Computed values

r2SCAN gives rhombohedral NbRhCo3Ni (R3m, No. 160) a magnetization M of 0.9 μB/atom.
HSE06 predicts that tetragonal Co8B3C (P422, No. 89) (remark: doubtful: it relaxed to a cell whose proportions differ from the given one's by over 8%) has an average DOS within approximately ±0.4 eV of the Fermi level of 0.203 states/eV per atom, a near-EF spin polarization of 3.20 % and a maximum site-projected spin moment of 1.850 μB.
Experiment gives unstrained BAs (zinc blende, F-43m) a smallest direct gap of 4.12 eV (300 K, spectroscopic ellipsometry). r2SCAN predicts that cubic BAs (F-43m, No. 216) (+0.8% [110] uniaxial strain) has a calculated lowest direct bandgap of 3.344 eV.
optB86b-vdW predicts that tetragonal SrMgTaPt2 (I-4m2, No. 119) has an average DOS within approximately ±0.2 eV of the Fermi level of 1.020 states/eV per atom.
r2SCAN gives CdHfN2 (R-3m) a lowest optical-branch frequency at the BZ center (negative for an imaginary mode) of 66.55 cm^-1, an average high-frequency dielectric constant of 8.466 and a direction-averaged n(0) of 2.910.
SevenNet-0+D3(BJ) (machine-learned potential) predicts that BiTeF (P3m1) (+1.6% uniaxial strain along [11-20], other dimensions held) (remark: doubtful: it relaxed to a cell whose proportions differ from the given one's by over 8%) has an energy relative to the unstrained structure of 1.607 meV atom⁻¹ and a σ (uniaxial, tension positive) of 1.295 GPa.
HSE06 gives Cu3VSe3Te (R3m) (on the lattice of Cu3NbSe3Te) a calculated lowest direct bandgap of 1.886 eV.
r2SCAN predicts that trigonal Zn7Rh2 (P-31m, No. 162) has an ab-plane electron-phonon resistivity at room temperature of 25.78 μΩ-cm, a phonon-limited electrical resistivity ρc at room temperature of 22.16 μΩ-cm, a dimensionless electron–phonon coupling λel-ph of 0.715 and a 300 K electron mean free path of 4.907 nm.
r2SCAN gives tetragonal SrZn2Al2 (P4/mmm, No. 123) an enthalpy of formation of -0.3 eV per atom.
HSE06 gives Co3PdMn4 (Im-3m) (on the lattice of Co3NiMn4) a calculated electronic band gap of 0.0 eV.
r2SCAN gives orthorhombic IrPtGeSi (Pmn21, No. 31) an atomic volume of 15 A^3/atom.
PBEsol gives hexagonal Rb2AgCuTe2 (P-6m2, No. 187) (at the lattice parameters of K2AgCuTe2) a calculated electronic band gap of 0.5 eV.
PBEsol predicts that tetragonal LiCa2NS (P4/mmm, No. 123) has a C33 of 129.8 GPa, a C44 of 37.46 GPa, a median ħω of optical transitions of 4.978 eV, a Poisson's ratio from the Hill-averaged bulk and shear moduli of 0.199, a polycrystalline P-wave velocity of 7.263 km s⁻¹ and a shear sound speed (polycrystalline) of 4.452 km s⁻¹.
HSE06 predicts that orthorhombic NbWMoSi6 (Fmm2, No. 42) has an atomic volume of 14 A^3/atom.
LDA predicts that LiHfRhPb (F-43m) has an enthalpy of formation of -0.5 eV per atom.
r2SCAN+rVV10 gives HfTa2S4Se2 (P-3m1) a volumetric mass density of 7.158 g cm⁻³, an average nearest-neighbor distance of 2.519 angstrom, an a-axis length of 3.496 angstrom, a c-axis lattice parameter of 18.11 angstrom and an average distance from the Ta site to its 6 nearest neighbors of 2.543 angstrom.
PBEsol predicts that orthorhombic Sc2Co2MnRuGe4 (C222, No. 21) (remark: not the ground state; without LO-TO splitting) has a highest phonon wavenumber at q = 0 (without LO–TO splitting) of 340 cm^-1.
HSE06 predicts that tetragonal BaAuInGe2 (I4mm, No. 107) (at the lattice parameters of BaAuAlGe2) has an average DOS within approximately ±0.2 eV of the Fermi level of 0.270 states/eV per atom.
r2SCAN predicts that tetragonal Ba2Li2CoO2Se2 (I4/mmm, No. 139) (remark: doubtful: the cell isn't fully relaxed) has an atomic volume of 19 A^3/atom.
r2SCAN gives rhombohedral MoCu4 (R-3m, No. 166) an enthalpy of formation of 0.2 eV per atom.
PBEsol gives trigonal CsNa2I3 (P-3m1, No. 164) a hole effective mass mh* harmonically averaged over directions of 0.883 m0, a Voigt–Reuss–Hill shear modulus of 6.95 GPa, a Young's modulus (Voigt–Reuss–Hill average) of 17.94 GPa, a C11 of 20.76 GPa and a C12 of 8.69 GPa.
mBJ gives monoclinic BaSrZnAsSb (Pm, No. 6) a calculated electronic band gap of 1.0 eV.
MS1 gives trigonal In6PBi4Sb (P3m1, No. 156) an enthalpy of formation of 0.0 eV per atom.
optB88-vdW gives rhombohedral B4PAsSb2 (R3m, No. 160) (remark: doubtful: it includes the strain energy of another functional's geometry) an enthalpy of formation of 0.2 eV per atom.
SCAN+rVV10 gives NbPdGe (P-6m2) (remark: doubtful) a Fermi-surface average of vF of 3.352 10⁵ m/s.
PET-OMat-S (machine-learned potential) predicts that rhombohedral CaSnSe2 (R-3m, No. 166) has a lowest optical-branch frequency at the BZ center (negative for an imaginary mode) of 56.17 cm^-1.
GFN1-xTB (tight binding) gives zincblende AlP (F-43m, No. 216) (+0.5% (110) biaxial strain) an energy relative to the unstrained structure of 0.481 meV atom⁻¹ and an average of the two in-plane principal stresses (tension taken as positive) of 0.682 GPa.
r2SCAN gives hexagonal ScTiSnN (P63mc, No. 186) an atomic volume of 16 A^3/atom.
HSE06 predicts that cubic Co2Si (Fm-3m, No. 225) (+2% (001) biaxial strain) has a lowest optical-branch frequency at the BZ center (negative for an imaginary mode) of 284.1 cm^-1.
In the lab, unstrained NiTiO3 (R-3) shows a saturation moment per atom of 0.446 μB (in a saturating field, 1.5 K, pulsed-field magnetisation). r2SCAN+rVV10 predicts that ilmenite-type NiTiO3 (-1% [0001] uniaxial strain) (remark: not the ground state) has a magnetization M of 0.4 μB/atom.
PBEsol predicts that monoclinic Cd5SSeTe3 (Cm, No. 8) has an enthalpy of formation of -0.5 eV per atom.
r2SCAN predicts that β-LiAl has a dimensionless electron–phonon coupling λel-ph of 0.230 and a 300 K electron mean free path of 13.73 nm.